r2SCAN run on Pt-Al compound Pt3Al (space group Pm-3m, #221), -3.6% biaxial strain in the (001) plane (remark: without LO-TO splitting) finished: highest phonon wavenumber at q = 0 (without LO–TO splitting) = 246 cm-1
PBEsol run on orthorhombic TaLaO4, -2.4% biaxial strain in the (010) plane (remark: without LO-TO splitting) finished: highest phonon wavenumber at q = 0 (without LO–TO splitting) = 830 cm-1 [experiment: unstrained TaLaO4 (P21/c): highest zone-centre phonon = 832 cm⁻¹ (polycrystal, 97.5% dense, infrared reflectivity fit)]
PBEsol run on rock-salt ScP (space group Fm-3m) (remark: without LO-TO splitting) finished: highest phonon wavenumber at q = 0 (without LO–TO splitting) = 321 cm-1
r2SCAN+D4 run on Rb2Ca2SbBi (space group P4mm, #99), -3% uniaxial strain along [100] (remark: without LO-TO splitting) finished: highest phonon wavenumber at q = 0 (without LO–TO splitting) = 204 cm-1
PBEsol run on ordered In0.8Ga0.2As0.6Sb0.4 (space group R3m, #160) (remark: without LO-TO splitting) finished: highest phonon wavenumber at q = 0 (without LO–TO splitting) = 217 cm-1
MACE-MPA-0 (machine-learned potential) run on Sr-Zn-Ag compound SrZn2Ag3 (space group P6/mmm, #191) (remark: without LO-TO splitting) finished: highest phonon wavenumber at q = 0 (without LO–TO splitting) = 161 cm-1
PBEsol run on ordered Mg0.5Zn0.5Lu (space group P4/mmm, #123), on the lattice of MgLa2Zn (remark: without LO-TO splitting) finished: highest phonon wavenumber at q = 0 (without LO–TO splitting) = 163 cm-1
HSE06 run on Sr2SiO4 (space group Fddd) (remark: without LO-TO splitting) finished: highest phonon wavenumber at q = 0 (without LO–TO splitting) = 907 cm-1
r2SCAN run on ordered Ga0.8Al0.2P0.4As0.6 (space group R3m, #160), -3% biaxial strain in the (0001) plane (remark: without LO-TO splitting) finished: highest phonon wavenumber at q = 0 (without LO–TO splitting) = 449 cm-1
PBEsol run on Sc4Al3GaO12 (space group P-1) (remark: without LO-TO splitting) finished: highest phonon wavenumber at q = 0 (without LO–TO splitting) = 699 cm-1
HSE06 run on ilmenite-type NbLiO3 (space group R-3, #148), +1% biaxial strain in the (11-20) plane (remark: without LO-TO splitting) finished: highest phonon wavenumber at q = 0 (without LO–TO splitting) = 808 cm-1 [experiment: unstrained NbLiO3 (R-3): highest zone-centre phonon = 738 cm⁻¹ (powder, Raman scattering)]
PET-OMAD-S+D3(BJ) (machine-learned potential) run on Mg2Ga2Se3Te2 (space group P-3m1) (remark: without LO-TO splitting) finished: highest phonon wavenumber at q = 0 (without LO–TO splitting) = 327 cm-1
PET-OMat-S (machine-learned potential) run on molybdenum aluminum oxide (MoAlO4) (space group Cmmm, #65) (remark: doubtful: it relaxed to a cell whose proportions differ from the given one's by over 8%; without LO-TO splitting) finished: highest phonon wavenumber at q = 0 (without LO–TO splitting) = 794 cm-1
PET-OMat-S (machine-learned potential) run on MgAg2SnS4 (space group P-42m), -1% biaxial strain in the (001) plane (remark: without LO-TO splitting) finished: highest phonon wavenumber at q = 0 (without LO–TO splitting) = 333 cm-1
PET-OMAD-S (machine-learned potential) run on tungsten silicide (WSi) (space group P213, #198) (remark: without LO-TO splitting) finished: highest phonon wavenumber at q = 0 (without LO–TO splitting) = 443 cm-1
PBEsol run on lanthanum rhodium phosphide (LaRhP) (space group P63/mmc, #194) (remark: without LO-TO splitting) finished: highest phonon wavenumber at q = 0 (without LO–TO splitting) = 329 cm-1